Calculated properties

BLYP gives GaInPAs (Pmm2) (1/1 superlattice) a volume of 26.6 Å³/atom.
DFT (PBEsol) predicts that PtPd (P4/mmm) (3/3 superlattice) has a volume of 14.8 Å³/atom.
SevenNet-l3i5 (machine-learned potential) gives Al2AsSb (R3m) a volume of 27.1 Å³/atom.
r2SCAN meta-GGA gives a two-dimensional (2D) nanosheet of B2CTe (remark: doubtful) a work function of 2.98 eV.
HSE06@PBE predicts that a sheet of PbBr2 (two layers, parallel, Br over Br) has a calculated band gap of 3.52 eV.
DFT (PBE) predicts that Ni6MoW (P-6m2) has a formation energy of -0.04 eV/atom.
DFT (PBEsol) predicts that Co3Ni3N2 (P321) (1 + 1 superlattice) has a volume of 9.3 Å³/atom.
r2SCAN meta-GGA predicts that Co2Ir2PtRu (Pm) (1/1 superlattice) has a density of states within about 0.4 eV of the Fermi level of 1.050 states/eV per atom, a spin polarisation near the Fermi level of -14.34 % and a largest spin moment on one atom of 1.935 μB.
DFT (PBEsol) predicts that cubic perovskite SnCsCl3 has a lattice constant a of 5.504 Å, a density of 3.564 g/cm³, a mean distance to the nearest neighbour of 2.980 Å and a mean distance from Sn to its 6 nearest neighbours of 2.752 Å. In experiments on it, a = 5.504 Å (diffraction). In experiments on SnCsCl3 (monoclinic, P21/c), the density is 3.45 g/cm³ (single crystal, directly measured density).
PBE+D3(BJ) predicts that a two-dimensional (2D) nanosheet of SnSiCS (bilayer, parallel stacking, Sn over Sn) (remark: doubtful) has an ionization energy of 3.64 eV.
PBE+D3(BJ) gives a sheet of GaSe (two layers, turned 180°, Se over a hollow) an ionization energy of 5.43 eV.
revPBE+D3(BJ) predicts that SrGa2 (I41/amd) has a density of states within about 0.4 eV of the Fermi level of 0.567 states/eV per atom.
PBE+D3(BJ) predicts that HfSSe (P3m1) has a formation energy of -1.52 eV/atom.
DFT (PBEsol) predicts that cubic SrZrO3 (Pm-3m) has a mean electron effective mass of 0.49 m_e.
PBE+D3(BJ) gives a two-dimensional (2D) nanosheet of BiSbSe3 (180°-twisted bilayer, Se-on-Se stacking) a lattice constant a of 4.062 Å, a mean distance to the nearest neighbour of 2.859 Å, a height between the outermost atoms of 17.46 Å and a spacing of the two layers' centres of 10.49 Å.
PET-OMAD-S (machine-learned potential) gives TaMoW6 (R-3m) (2 + 2 superlattice) a formation energy of -0.04 eV/atom.
DFT-LDA gives Ta6SnSb (Pm-3) (1 + 1 superlattice) a formation energy of -0.12 eV/atom.
DFT (PBEsol) gives CoPtSi2 (Pmc21) (remark: doubtful: it includes the strain energy of another functional's geometry) a formation energy of -0.70 eV/atom.
PET-OMat-S (machine-learned potential) predicts that Al4NiRhCu2 (Pmm2) has a volume of 13.0 Å³/atom.
DFT (PBEsol) gives CdHgO2 (P4/nmm) (4 + 4 superlattice) a density of 10.58 g/cm³, a mean distance to the nearest neighbour of 2.345 Å, a lattice constant a of 3.341 Å, a lattice constant c of 19.40 Å, a mean distance from Cd to its 6 nearest neighbours of 2.356 Å and a mean distance from Hg to its 6 nearest neighbours of 2.411 Å.
DFT (PBEsol) predicts that chalcopyrite AgGaSe2 (I-42d) (remark: doubtful: the gap is so narrow that the bands may be inverted) has a hole mass (harmonic mean over directions) of 0.083 m_e.
DFT-LDA gives a sheet of Y2Te2Se (two layers, turned 180°, Te over Y) (remark: doubtful) an electron affinity of 5.27 eV.
DFT-LDA gives cubic perovskite MgRbF3 (Pm-3m) a mean electron effective mass of 0.47 m_e.
r2SCAN meta-GGA gives Zr4S4SeTe3 (Cm) a density of states within about 0.4 eV of the Fermi level of 0.135 states/eV per atom.